DFT results

## TiSiO4(100) surface (Cmmm), thickness t = 9.4 Å
HSE06 results
computed band gap: 2.09 eV

## SnSiO4 (Cmmm)
HSE06 results
computed band gap: 3.98 eV

## MoSSe (P63mc), 2D sheet, 3 ML
HSE06@PBE results
computed band gap: 0.74 eV
expt.: MoSSe (Janus 1H monolayer, P3m1): optical gap 1.75 eV (monolayer, 77 K, photoluminescence)

## ferroelectric NbLiO3(11-20) surface (R3c), thickness t = 7.7 Å
PBEsol results
computed band gap: 2.87 eV
expt.: bulk NbLiO3 (R3c): band gap 4.0 eV (approximate value)

## chalcopyrite GaCuS2(110) surface, thickness t = 5.6 Å
PBEsol results
computed band gap: 0.86 eV
expt.: bulk GaCuS2 (I-42d): band gap 2.43 eV

## Nb2LiNaO6 (R3)
HSE06@PBE results
computed band gap: 5.07 eV

## VCr2O6 (P42/mnm), (001) surface, 8.6 Å film
PBEsol results
computed band gap: 0.00 eV

## CuIrRbCs3C4 (P3m1)
HSE03 results
computed band gap: 1.29 eV

## MoW3S6Se2 (Cm), 2D sheet, 1 monolayer
HSE06 results
computed band gap: 2.25 eV

## half-Heusler NiHfSi(110) surface, thickness t = 6.1 Å
rev-vdW-DF2 results
computed band gap: 0.00 eV

## SnSTe (P3m1), 2D sheet, 2 ML
PBEsol+D3 results
computed band gap: 0.00 eV

## YSc2N3 (Immm), (010) surface, 9.3 Å film
PBEsol results
remark: doubtful: the gap is so narrow that the bands may be crossed or inverted
computed band gap: 0.02 eV